Computed values

## InSc2 in P63/mmc, -3.6% biaxial strain in the (10-10) plane
WC results
mean atomic volume: 21.5 A^3/atom

## Mo2TaN3 in P-6m2
PET-MAD-S 1.6 (machine-learned potential) results
mean atomic volume: 10.3 A^3/atom

## AlSb in Cm, started as P1
PET-MAD-S 1.6 (machine-learned potential) results
mean atomic volume: 23.4 A^3/atom
lab value: AlSb (F-43m): volume 28.86 Å³/atom (diffraction)

## alpha-Sn in Fd-3m
SevenNet-0 (machine-learned potential) results
mean atomic volume: 36.6 A^3/atom
lab value: volume 34.19 Å³/atom (diffraction)

## Heusler InAu2Y
DFT (r2SCAN) results
mean atomic volume: 21.0 A^3/atom
lab value: volume 20.58 Å³/atom (diffraction)

## orthorhombic NaBF4, -1% biaxial strain in the (001) plane
PET-OMat-S (machine-learned potential) results
mean atomic volume: 12.4 A^3/atom
lab value: unstrained NaBF4 (Cmcm): volume 12.11 Å³/atom (diffraction)

## ordered Nb0.5Ta0.5Ga3 in C2/m
DFT (PBEsol) results
mean atomic volume: 15.5 A^3/atom

## ordered Hg0.5Zn0.5S in P3m1
SevenNet-l3i5 (machine-learned potential) results
mean atomic volume: 23.5 A^3/atom